* CdCoF4 (Cmmm), spins ferromagnetic: PBEsol volume 13.3 Å³ per atom
* Ta2O5 (tantalum oxide) (Pmmn, #59), -0.75% (100) biaxial strain: PET-OMAD-S (machine-learned potential) volume 13.6 Å³ per atom [measured: unstrained Ta2O5 (Pmmm): volume 12.73 Å³/atom (diffraction)]
* Al2GaSbAs2 (I-4m2, #119), under an applied pressure of 6 GPa: LDA volume 22.5 Å³ per atom
* SnGeSi2O8 (P3, #143), +2.4% (0001) biaxial strain: r2SCAN volume 18.5 Å³ per atom
* Au3Cu4 intermetallic (Imm2, #44), +2% (001) biaxial strain: EAM (force field) (remark: doubtful: it relaxed to a cell whose proportions differ from the given one's by over 8%) volume 13.9 Å³ per atom
* Sr2BiTaO6 (strontium bismuth tantalum oxide) (Pmm2, #25), under an applied pressure of 6 GPa: LDA volume 15.0 Å³ per atom
* Gd2CuO4 (I4/mmm), +1.5% biaxial strain in the (001) plane: MACE-MPA-0 (machine-learned potential) volume 13.3 Å³ per atom [measured: unstrained Gd2CuO4 (I4/mmm): volume 12.85 Å³/atom (diffraction)]
* cubic perovskite CsGeBr3: r2SCAN volume 34.3 Å³ per atom
* Zn2CdSnO4 (zinc cadmium tin oxide) (P4mm, #99): PBE volume 16.0 Å³ per atom
* TiSi6C7 (R3m), -0.75% uniaxial strain along [0001]: PBEsol volume 10.6 Å³ per atom
* Al2Ga2BP5 (R3m, #160), under uniaxial strain of -1.5% in the [11-20] direction: PBE volume 18.9 Å³ per atom
* CoCrTe4 (cobalt chromium telluride) (P2_1/c, #14): PET-OMat-S (machine-learned potential) volume 22.2 Å³ per atom
* BAs (P63/mmc): rev-vdW-DF2 volume 18.2 Å³ per atom [measured: BAs (F-43m): volume 13.63 Å³/atom (diffraction)]
* PtSn4 intermetallic (Ccce, #68), -2.4% (001) biaxial strain: PET-MAD-S 1.6 (machine-learned potential) volume 23.3 Å³ per atom [measured: unstrained PtSn4 (Ccce): volume 23.39 Å³/atom (diffraction)]
* SnSi5C4Ge2 (P3m1, #156), +1.5% (10-10) biaxial strain: GFN1-xTB (tight binding) volume 15.3 Å³ per atom
* Zn3SiO5 (P4/nmm): PBE volume 11.0 Å³ per atom